DFT results

Formula	Symmetry	Case	Functional	Average volume per atom [Å³ per atom]	experiment
SrZnBiSb	I4/mmm, No. 139	-	r2SCAN+rVV10	28.4	-
HCl	P-6c2, No. 188	-	r2SCAN+D4	19.9	HCl (Cmc21): volume 19.77 Å³/atom (diffraction)
Ca4Bi2Te3Br2	P-3m1	-	r2SCAN+rVV10	33.9	-
CsBeH₃	Immm, No. 71	-	r2SCAN+rVV10	18.7	-
WOBr3	C2/m	no spin	r²SCAN	27.1	-
Y₂CuAg₂	I4/mmm, No. 139	-	r²SCAN	21.1	-
FrRb₂SnF₇	P4/mbm, No. 127	-	r²SCAN	19.5	-
PNO5	Pnma	-	r2SCAN+rVV10	12.1	-
ZnBeBr7Cl	C2/c	-	r2SCAN+rVV10	30.5	-
RbSrBiO₃	P-3, No. 147	-	r²SCAN	20.7	-
PdTi₃S₆	P31m, No. 157	-	r²SCAN	19.0	-
Cu2ZnSiTe4	I-4	-	HSE06	26.9	-